r²SCAN, from the optical spectrum gives cubic PdSbAs in No. 198 a conduction-electron plasma energy of 2.55 eV.

r²SCAN+rVV10 predicts that SrZnVO4(OH) in P212121 has a net magnetic moment μ of 0.0 μB/atom.

PBEsol gives hexagonal LaF3 (lanthanum fluoride) in No. 194 a calculated density of 6.05 g/cm^3. In experiments on LaF3 (P-3c1), the density is 5.9 g/cm³ (293 K).

r²SCAN gives rhombohedral RbBO2 (rubidium metaborate) in No. 166 (remark: without LO-TO splitting) a highest optical phonon frequency at Γ of 1994 1/cm.

r²SCAN predicts that trigonal Na3Pt2H9 in No. 164 has a calculated density of 5.55 g/cm^3, a ΔE vs. competing phases of 124 meV atom⁻¹, an energy of cohesion of 2.84 eV per atom and a DOS(EF) of 0.18 per eV per atom.

HSE06 predicts that KAuO2 in Cmcm has a formation energy of -0.7 eV per atom.

r²SCAN predicts that trigonal CaPaPt2P2 in No. 164 has an average volume per atom of 20 Å³/atom.

r²SCAN gives Be2TiO4 in I-42d (remark: without LO-TO splitting) a highest optical phonon frequency at Γ of 790 1/cm.

r²SCAN+rVV10 gives RbSb in P212121 a net magnetic moment μ of 0.0 μB/atom.

HSE06 predicts that Ba3In2O6 in I4/mmm has a calculated energy band gap of 2.1 eV. In experiments on it, the band gap is 2.8 eV (tetragonal, powder).

r²SCAN predicts that tetragonal HfV2 in No. 141 has an average volume per atom of 17 Å³/atom. In experiments on HfV2 (Fd-3m), the volume is 16.87 Å³/atom (diffraction).

r²SCAN gives tetragonal CsBO(OH)2 in No. 100 a formation energy of -1.9 eV per atom.

r²SCAN gives orthorhombic Al2SnO5 in No. 63 a net magnetic moment μ of 0.0 μB/atom.

HSE06 gives rhombohedral CsYTe2 in No. 166 a calculated lowest direct bandgap of 2.75 eV.

r²SCAN predicts that tetragonal Li2CaTi2N4 in No. 142 has an average volume per atom of 13 Å³/atom.

r²SCAN predicts that LiTaN2 in I41/amd (remark: without LO-TO splitting) has a highest optical phonon frequency at Γ of 629 1/cm.

r²SCAN+rVV10 gives trigonal Bi4OI in No. 164 a calculated density of 8.64 g/cm^3, an energy of cohesion of 2.85 eV per atom and a DOS(EF) of 0.212 per eV per atom.

BEEF-vdW gives hexagonal SrAuSi in No. 187 a calculated density of 6.87 g/cm^3 and a DOS(EF) of 0.56 per eV per atom.

r²SCAN gives YbIn2Te3 in I4/mmm a formation energy of -0.9 eV per atom.

r²SCAN+rVV10 predicts that tetragonal BaPt2P2 in No. 123 has a formation energy of -0.9 eV per atom.

derived from a calculation of effective masses (r²SCAN on HSE06+D3's structure, without spin-orbit coupling) predicts that WO2Br2 in Cc has a r2SCAN mean in-plane electron effective mass me* of 0.49 m_e.

r²SCAN gives monoclinic Cs4WO5 in No. 5 an average volume per atom of 24 Å³/atom.

vdW-DF-cx gives HgZnI4 in C2/c a net magnetic moment μ of 0.0 μB/atom.

r²SCAN gives monoclinic Na2Cd2TeO6 in No. 12 an ion-clamped dielectric constant (r²SCAN) of 3.35.